formula; space group; case; functional; cell volume per atom [Å³ per atom]; expt.
ordered Mg0.5Hg0.5F2; P4/mmm; -; HSE06; 12.2; -
Ag2CuSn; P4/mmm; -; PBEsol; 16.8; -
La4Co2Zn2BC; I4/mmm; -; r2SCAN; 21.6; -
LaCo2BSi; I4mm; -; HSE06; 14.6; -
KCaBiI6; P312; +0.8% biaxial strain parallel to (0001); MACE-MPA-0 (machine-learned potential); 49.5; -
BaPbHfZrO6; Cm; -; r2SCAN; 14.6; -
ordered Mg0.25Zn0.75O; R-3m; external pressure of 4 GPa; PBEsol; 9.4; -
Hf5TiIn2; C222; -; HSE06; 21.4; -
Ti2TaN3; Immm; -; r2SCAN; 9.9; -
LiPtGa; P63/mmc; -; r2SCAN+rVV10; 14.4; -
NaAgF2; P6_3/mmc; -; vdW-DF; 14.9; -
silicon disulfide; Pna2_1; -; BLYP; 24.8; SiS2 (I-42d): volume = 21.34 Å³/atom (diffraction)
CoPd7; Fm-3m; -; SOGGA; 14.0; -
RbIn4I5; I4/m; +0.75% biaxial strain parallel to (001); HSE06; 45.8; -
Ru2PtAl3; P2/m; -; MACE-MPA-0 (machine-learned potential); 13.7; -
bismuth niobate; C2; -; PET-OMAD-S (machine-learned potential); 15.4; BiNbO4 (P-1): volume = 13.55 Å³/atom (diffraction)
IGZO; R3m; external pressure of 2.5 GPa; PET-OMAD-S (machine-learned potential); 11.5; -
CuZnBi; F-43m; -; LDA; 19.3; -
LaPt3Al2; P6/mmm; -; r2SCAN+SOC; 18.1; -
MgVGe; P4/nmm; at 2 GPa; vdW-DF3-opt1; 16.0; -
HfNi2Si2; I4/mmm; +1% uniaxial deformation along [001]; revTPSS; 13.2; -
CsRb2ReO4; I-4; -; HSE06; 22.7; -
Na2AlF5; P4/mmm; -; WC; 13.8; -
Mg2LaS3; P-3m1; -; r2SCAN+SOC; 20.3; -
phenacite-type germanium(IV) nitride; -; external pressure of 15 GPa; OFR2; 11.6; -
ordered Cd0.2Zn0.8Se0.8Te0.2; R3m; external pressure of 1.5 GPa; r2SCAN; 24.4; -
TbZnSn2; P4/nmm; -; PBEsol; 22.3; -
Y2AgAl7; P-4m2; -; r2SCAN; 19.6; -
Ge5C; I-4m2; -; HSE06; 18.8; -
ordered PbGe0.5Sn0.5; P3m1; -; vdW-DF3-opt1; 35.0; -
LaSnN2I; P2_1/m; external pressure of 2 GPa; PBEsol; 22.4; -
B2 TiCo; Pm-3m; +3% biaxial strain in the (110) plane; PET-OMat-S (machine-learned potential); 13.7; -